{"formula": "fluorite CdF2", "sg": "Fm-3m", "case": "-2.25% uniaxial strain along [111]", "experiment": "unstrained CdF2 (Fm-3m): band gap = 8.0 eV (approximate value)", "xc": "hybrid DFT (HSE06)", "theoretical band gap [eV]": 5.16}
{"formula": "InGaSSe2", "sg": "Cc", "case": "-0.5% biaxial strain in the (010) plane", "xc": "hybrid DFT (HSE06)", "theoretical band gap [eV]": 2.10}
{"formula": "BaSiF6", "sg": "Fm-3m", "xc": "DSH+SOC", "theoretical band gap [eV]": 14.03}
{"formula": "hexagonal Laves phase Be2W", "xc": "hybrid DFT (HSE06)", "theoretical band gap [eV]": 0.00}
{"formula": "Ti2AgCuAl2", "sg": "P-6m2", "xc": "TM", "theoretical band gap [eV]": 0.00}
{"formula": "Pb2SeTe", "sg": "Pmm2", "experiment": "PbSe0.5Te0.5 (alloy, Fm-3m): band gap = 0.3 eV (300 K, optical gap)", "xc": "hybrid DFT (HSE06)", "theoretical band gap [eV]": 0.92}
{"formula": "Hg3NI3", "sg": "Pm", "xc": "HISS+SOC", "theoretical band gap [eV]": 1.03}
{"formula": "KNa2H2F", "sg": "Amm2", "xc": "DFT-PBEsol", "theoretical band gap [eV]": 3.40}